Computed values

Task: estimate the PW91 result for C substituting for N (CN) (next to 1 Al and 4 Sc) in ScAl2N3 (P-3m1, trigonal) (1 out of 18) (remark: doubtful).
Answer: net magnetic moment of the simulation cell (spin only) 0.939 μB

Task: estimate the LDA result for a neutral vacancy on the La sublattice (VLa) in La2O3 (C2/m, monoclinic) (biaxial ε_∥ = -2.4% on (10-10), 30 atoms/cell).
Answer: net magnetic moment of the simulation cell (spin only) 3 μB and maximum site-projected spin moment 0.305 μB

Task: estimate the HSE06@PBE result for a free-standing 2D crystal of γ-InSe (R3m, rhombohedral) (1L).
Answer: ionisation energy 6.44 eV

Q: What does HSE06@PBE give for the Ge4Si (1 0 0) surface (C2/m, monoclinic) (11.5 Å thick hydrogen-passivated film)?
A: The EA is 3.34 eV.

Task: estimate the PBEsol result for the (11-20) surface of AgCuClBr (P3m1) (7.9 Å film).
Answer: surface energy 0.05 J m⁻²

Measurements on MgZnO2 (alloy, P63mc) find a band gap of 4.5 eV (film).
Task: estimate the PBE+D3(BJ) result for the MgZnO2 (11-20) surface (P3m1, trigonal) (thickness t = 4.9 Å).
Answer: calculated direct gap E_g,dir 2.214 eV

Q: What does PBE give for MnFeGe2 (P21, monoclinic)?
A: The magnetic moment per atom is 0.78 μB per atom.

Task: estimate the HSE06@PBE result for calcite-type SrCO3 (R-3c).
Answer: calculated largest energy gap near the Fermi level 6.577 eV and calculated energy gap between occupied and unoccupied states 6.577 eV

Q: What does TPSS give for Ta substituting for W (TaW) in a sheet of WMoS3Te (with 16.7% tantalum) (remark: doubtful)?
A: The electron work function is 5.81 eV.

Task: estimate the PBEsol result for the Ba2CaB2O6 (1 0 0) surface (C2/m, monoclinic) (thickness t = 8.4 Å).
Answer: EA 0.97 eV

Q: What does PBE0 give for Ag2TaSbO6 (R-3, rhombohedral) (remark: doubtful: it includes the strain energy of another functional's geometry)?
A: The alloy formation enthalpy from the R-3c parent compounds AgTaO3 and AgSbO3 is -25.62 meV atom⁻¹.

Q: What does PBEsol give for a slab model of the (001) surface of SiO2 (with a thickness of about 9 Å)?
A: The EA is 4.40 eV.